Simulation summary

PBEsol+SOC gives Fe₃Co₅ in P3m1, No. 156 a density of states within about 0.4 eV of the Fermi energy of 1.252 states/eV per atom, a largest atomic spin magnetic moment of 2.455 μB and a largest single-atom μ_orb (magnitude) of 0.086 μB. OFR2 gives the point defect Fe_{Co} in Ta₉Co₂S₆ in P6̄2m, No. 189 (1 in 4) a density of states within about 0.4 eV of the Fermi energy of 0.517 states/eV per atom. r2SCAN+SOC gives S substituting for As in In3AlAsSb3 in P3m1 (1 in 4) a density of states within about 0.4 eV of the Fermi energy of 0.101 states/eV per atom. r2SCAN+SOC gives Sc₃AsTe in P2₁/m, No. 11 a density of states within about 0.4 eV of the Fermi energy of 0.749 states/eV per atom. LDA gives K₂HfNbO₆ in Fm3̄m, No. 225 a density of states within about 0.4 eV of the Fermi energy of 0.459 states/eV per atom. vdW-DF gives CuInGe₂O₆ in R3, No. 146 a density of states within about 0.4 eV of the Fermi energy of 0.732 states/eV per atom. r2SCAN gives the point defect Zn_{Al} in Mg₂RhAl₄Ge₂ in C2/m, No. 12 (1 in 16) a density of states within about 0.4 eV of the Fermi energy of 0.167 states/eV per atom. PBEsol gives a neutral Ag vacancy (site 1 of 3) in YAg9Bi2 in C2/m (36-atom cell) a density of states within about 0.4 eV of the Fermi energy of 0.448 states/eV per atom. optB88-vdW predicts that the point defect W_{Nb} (q = 0) in TaNb₂WS₈ in Imm2, No. 44 (24-atom cell) (remark: doubtful: the cells may differ in a second way, such as a distortion that only some of them made, so their differences needn't come from the stated change) has a density of states within about 0.4 eV of the Fermi energy of 0.511 states/eV per atom. r2SCAN+SOC predicts that a neutral N vacancy (next to 2 Ti and 4 W) in TiW3N4 in Imm2 (32-atom cell) has a density of states within about 0.4 eV of the Fermi energy of 0.350 states/eV per atom. PBEsol predicts that RhCo3Ir5 in Imm2 (remark: doubtful) has a density of states within about 0.4 eV of the Fermi energy of 1.332 states/eV per atom, a spin polarization P close to the Fermi level of -0.38 %, a largest atomic spin magnetic moment of 0.842 μB and a formation energy referenced to the I4/mmm phases of RhCo₈ and RhIr₈ of 23.39 meV per atom. r2SCAN predicts that bixbyite vanadium(III) oxide has a density of states within about 0.4 eV of the Fermi energy of 0.475 states/eV per atom, a spin polarization P close to the Fermi level of 99.99 % and a largest atomic spin magnetic moment of 1.774 μB. In the lab, it shows an ordered moment of 0.4 μB (cubic bixbyite, for V, 4 K, neutron powder diffraction). HSE06 gives Y8SbTe4Se3 in R-3m a density of states within about 0.4 eV of the Fermi energy of 0.372 states/eV per atom. r2SCAN gives the point defect Moᵢ (q = 0) in MoCoGe₄ in Pmc2₁, No. 26 (24-atom cell) a density of states within about 0.4 eV of the Fermi energy of 0.378 states/eV per atom. PBEsol gives the point defect Sc_{Mn} in Heusler MnRu₂Sb (1 in 8) a density of states within about 0.4 eV of the Fermi energy of 0.505 states/eV per atom, a spin polarization P close to the Fermi level of 88.32 %, a net spin magnetization integrated over the cell of 28.09 μB and a largest atomic spin magnetic moment of 3.505 μB. r2SCAN gives Bi substituting for Hf in rock-salt HfC in Fm-3m (1 in 16) a density of states within about 0.4 eV of the Fermi energy of 0.198 states/eV per atom.